Calculated properties

Q: What does DFT-r2SCAN give for Ta2FeAl3 (P63/mmc)?
A: The largest atomic moment is 2.19 μB, the magnetisation is 0.00 T, the size of the spin polarisation at Fermi level is 0.00 % and the lead of parallel spins over the best other order is -46 meV per magnetic atom.

Task: estimate the DFT-r2SCAN result for Sc2Mg2C (P-3m1).
Answer: volume 20 Å³/atom

Q: What does DFT-r2SCAN give for ZrCu2Te3 (C2/m, no. 12)?
A: The density is 6.54 g/cm³ and the cohesive energy is 3.99 eV/atom.

Q: What does DFT-r2SCAN give for Ga8ZnNi6 (R-3, no. 148)?
A: The bulk modulus is 143 GPa.

Task: estimate the DFT-r2SCAN result for Ti3AlN2 MAX phase.
Answer: net moment 0.0 μB/atom

Task: estimate the r²SCAN+U result for Fe3O4 (Imma, no. 74).
Answer: volume 11 Å³/atom
Measurements on Fe3O4 (Fd-3m) find a volume of 10.53 Å³/atom (8 K, diffraction).

Task: estimate the DFT-HSE06 result for TaCoSr4O8 (Cmmm, no. 65).
Answer: calculated least direct gap 3.85 eV

Q: What does DFT-r2SCAN give for rutile SnO2 (P42/mnm, no. 136)?
A: The density is 6.89 g/cm³, the energy above competing phases is -510 meV/atom and the cohesive energy is 4.81 eV/atom.
Measurements on it find a density of 6.99 g/cm³ (cassiterite, gem-quality mineral) and a cohesive energy of 4.76 eV per atom (heats of formation).

Task: estimate the r²SCAN+rVV10 result for cubic spinel In2ZnO4.
Answer: net moment 0.0 μB/atom

Task: estimate the DFT-r2SCAN result for interstitial Mg in ZrSiO4 (I41/amd).
Answer: binding energy of one added Mg atom -3.86 eV, voltage for one added Mg atom -1.93 V, volume that one added Mg atom takes up 16.6 Å³ and change of the cell's net moment with one Mg atom added 1.99 μB

Task: estimate the DFT-r2SCAN result for the (211) Ce3Te4 surface (I-43d, no. 220).
Answer: adsorption energy of H by r2SCAN -0.566 eV, adsorption energy of CO by r2SCAN -2.23 eV and adsorption energy of H less that of CO by r2SCAN 1.67 eV

Task: estimate the DFT-r2SCAN result for the (10-12) Pt3Zr5 surface (P63/mcm, no. 193).
Answer: work function 3.9 eV

Task: estimate the DFT-r2SCAN result for AlBi15Gd16O48 (R3, no. 146).
Answer: density 8.61 g/cm³, energy above competing phases 107 meV/atom and cohesive energy 5.47 eV/atom

Q: What does r²SCAN+rVV10 give for wurtz-stannite CdAg2GeS4?
A: The volume is 23 Å³/atom.

Task: estimate the r²SCAN+rVV10 result for TiTeSe (P21/m, no. 11).
Answer: energy of formation -1.1 eV/atom

Task: estimate the the study of adsorption in HSE06+D4 (starting from r²SCAN's structures) result for the (103) surface of LaPd5P2 (Immm).
Answer: adsorption energy of H by HSE06+D4 -0.79 eV, adsorption energy of S by HSE06+D4 -1.39 eV and adsorption energy of H less that of S by HSE06+D4 0.59 eV

Task: estimate the G0W0@r²SCAN result for ordered Ge0.1875Si0.8125 (P1, no. 1).
Answer: calculated band gap by G0W0 1.25 eV

Q: What does DFT-r2SCAN give for PtIn8P7F48 (P1, no. 1)?
A: The volume is 15 Å³/atom.

Q: What does DFT-r2SCAN give for the (211) AlPd8 surface (I4/mmm, no. 139)?
A: The surface energy is 1.7 J/m2.

Q: What does r²SCAN+rVV10 give for ZnSn7S8C8N8F8 (Cm, no. 8)?
A: The density is 3.33 g/cm³, the energy above competing phases is 276 meV/atom and the cohesive energy is 4.59 eV/atom.

Task: estimate the DFT-r2SCAN result for L12 Ir3Ta (Pm-3m, no. 221).
Answer: density 21.26 g/cm³, energy above competing phases -158 meV/atom, cohesive energy 8.05 eV/atom and states at Fermi level 0.29 per eV per atom
Experiment gives Ir3Ta (Pm-3m) a density of 20.6 g/cm³ (approximate).

Task: estimate the r²SCAN+U result for MoNbO4 (Cmmm, no. 65).
Answer: largest atomic moment 1.70 μB, magnetisation 0.00 T and lead of parallel spins over the best other order -69 meV per magnetic atom

Q: What does DFT-r2SCAN give for RhPSe (P213, no. 198)?
A: The net moment is 0.0 μB/atom.

Q: What does DFT-r2SCAN give for Li2GeF6 (P321, no. 150)?
A: The calculated band gap is 7.5 eV.

Task: estimate the DFT-r2SCAN result for Ti6HgTl (Pm-3).
Answer: net moment 0.0 μB/atom

Task: estimate the DFT-HSE06 result for Er2SiBr2 (P-3m1, no. 164) (remark: 4f levels left out).
Answer: calculated band gap 0.3 eV

Task: estimate the r²SCAN, quasi-harmonic to first order result for Cu4Si (I4/m, no. 87).
Answer: mean linear thermal expansion at 300 K by r2SCAN 16.4 10⁻⁶/K, mean linear thermal expansion from 300 to 1000 K by r2SCAN 17.2 10⁻⁶/K, mean Grüneisen parameter at 300 K by r2SCAN 2.33 and thermal pressure coefficient at 300 K by r2SCAN 7.82 MPa/K

Task: estimate the G0W0 with the Bethe-Salpeter equation (from r²SCAN) result for TiGeO4 (Cmmm, no. 65).
Answer: calculated optical gap by G0W0 and the Bethe-Salpeter equation 2.94 eV, energy of the lowest direct exciton by G0W0 and the Bethe-Salpeter equation 2.94 eV and calculated binding energy of the exciton that the optical gap counts 0.26 eV

Q: What does DFT-r2SCAN give for a neutral Cu vacancy in Cu3AsSe2S2 (C2, no. 5) (Cu-rich)?
A: The defect formation energy is 0.5 eV.

Q: What does RPBE give for the (001) TlMoHf2 surface (P4/mmm, no. 123)?
A: The adsorption energy of N by RPBE is -2.33 eV.

Q: What does DFT-r2SCAN give for MgLiBO3 (C2/c, no. 15)?
A: The net moment is 0.0 μB/atom.

Task: estimate the PBEsol against the same mixture relaxed again result for Ti2AsTe2 (R-3m) (compare: mixture).
Answer: energy in PBEsol above the mixture of its competing phases -9 meV per atom